Computed values

r²SCAN+D3(BJ)-ATM run on B2 ThP finished: ΔE_f = -1.34 eV atom⁻¹ [measured: ThP (Fm-3m): formation enthalpy = -361.3 kJ/mol (298 K, relative to white phosphorus)]
PET-MAD-S 1.6 (machine-learned potential) run on rhombohedral YSc₂Al₂N₅ (R3̄m, No. 166) finished: ΔE_f = -1.75 eV atom⁻¹
PET-MAD-S 1.6 (machine-learned potential) run on hexagonal NaPt₃Al (P6/mmm, No. 191) finished: ΔE_f = -0.64 eV atom⁻¹
DFT-PBE run on HfCo2GeSi4 (Pm) finished: ΔE_f = -0.28 eV atom⁻¹
DFT (LDA) run on trigonal LaScO₃ (P3m1, No. 156) finished: ΔE_f = -3.63 eV atom⁻¹
MACE-MPA-0 (machine-learned potential) run on hexagonal ScAs (P6₃/mmc, No. 194), started as wurtzite finished: ΔE_f = -1.16 eV atom⁻¹ [measured: ScAs (Fm-3m): formation enthalpy = -268 kJ/mol (298 K, thermochemical tables)]
WC run on 24R-SiC (R3m) (remark: doubtful: it includes the strain energy of another functional's geometry) finished: ΔE_f = -0.26 eV atom⁻¹ [measured: SiC (cubic, beta, F-43m): formation enthalpy = -65.3 kJ/mol (298.15 K)]
PET-MAD-S 1.6 (machine-learned potential) run on tetragonal Li₂SrTa₂Se₇ (I4/mmm, No. 139) finished: ΔE_f = -1.06 eV atom⁻¹
PET-MAD-S 1.6 (machine-learned potential) run on monoclinic ordered SnGe₁.₅Si₀.₅N₄ (Pm, No. 6) finished: ΔE_f = -0.16 eV atom⁻¹
DFT-r2SCAN run on MgSiP2 (Pna21) (remark: doubtful: it includes the strain energy of another functional's geometry) finished: ΔE_f = -0.52 eV atom⁻¹
DFT-r2SCAN run on rhombohedral ordered Hf₀.₂₅Zr₀.₇₅O₂ (R3̄m, No. 166) (remark: doubtful: it includes the strain energy of another functional's geometry) finished: ΔE_f = -3.77 eV atom⁻¹
DFT-PBEsol run on trigonal InAuCuSn (P3m1, No. 156) finished: ΔE_f = -0.15 eV atom⁻¹
PBE+D3(BJ) run on Li2Cd2NP (R3m) (remark: doubtful: it includes the strain energy of another functional's geometry) finished: ΔE_f = -0.21 eV atom⁻¹
SevenNet-l3i5+D3(BJ) (machine-learned potential) run on rhombohedral Cs₂GeCl₃I₃ (R3m, No. 160) finished: ΔE_f = -1.35 eV atom⁻¹
DFT-r2SCAN run on trigonal TaWMo₂N₄ (P3m1, No. 156) (remark: doubtful: it includes the strain energy of another functional's geometry) finished: ΔE_f = -0.59 eV atom⁻¹
DFT-PBEsol run on GeScGaSe4 (I-4m2) finished: ΔE_f = -0.72 eV atom⁻¹